Experimentally, MoZnSr2O6 (I4/m) at ambient pressure has a volume of 12.46 Å³/atom (diffraction). Within AM05, cubic MoZnSr2O6 (at 7.5 GPa) is found to have a volume of 11.9 Å³ per atom. LaScO3 (P-3m1) was studied in DFT (PBE), where its lowest optical phonon at the zone centre (negative if imaginary) equals 67.89 cm⁻¹ and its mean electronic relative permittivity equals 5.033. When CdSe (F-43m) is measured, the band gap is 1.7 eV (zincblende, 300 K). Within GW (G0W0@PBEsol), zinc-blende CdSe is found to have a calculated smallest direct gap of 1.309 eV. Ga2CuO4 (Fd-3m, No. 227) (on the lattice of MnGa2O4) was studied in DFT (PBE), where its largest spin moment on one atom equals 0.570 μB. Within DFT (PBE), WMoSSe3 (P3m1, No. 156) (-3% uniaxial strain along [0001]) is found to have a calculated smallest direct gap of 0.921 eV. MnCuTlN2 (P-4m2, No. 115) was studied in BLYP, where its volume equals 17.7 Å³ per atom. Experimentally, unstrained GaS (phase not stated) has a smallest direct gap of 3.05 eV (single crystal, 77 K). GaS (P-6m2, No. 187) (+3% biaxial strain in the (0001) plane) was studied in PBE+D3(BJ), where its calculated smallest direct gap equals 0.919 eV. ScYAl4N6 (Cm) was studied in DFT (PBE), where its electron effective mass equals 0.79 electron masses.